Ni3 Sn4 [P-3m1] / r²SCAN / V/N: 19 Å³/atom; vs measured: Ni3 Sn4 (C2/m): volume = 17.86 Å³/atom (diffraction)
Li1 Na2 P1 Se4 [I-4] / LDA / V/N: 23 Å³/atom
Au2ZnGa3 [Pn-3m] / PBEsol / V/N: 18 Å³/atom
Hf2 Ir3 Ru3 Sc3 Zr1 [Imm2], -2.25% biaxial strain in the (010) plane / PBEsol / V/N: 16 Å³/atom
Al1 La1 Zn3 [I4mm], at 8 GPa / r²SCAN / V/N: 18 Å³/atom
C20H10N2 [P-1], at 1.5 GPa / r2SCAN+D3(BJ) / V/N: 9 Å³/atom; vs measured: C20H10N2 (P-1) at ambient pressure: volume = 10.24 Å³/atom (100 K, diffraction)
Co3 Cu5 Pt4 [P3m1] / EAM (force field) / V/N: 13 Å³/atom
Hg1 In1 N3 O6 [R3] / PBEsol / V/N: 15 Å³/atom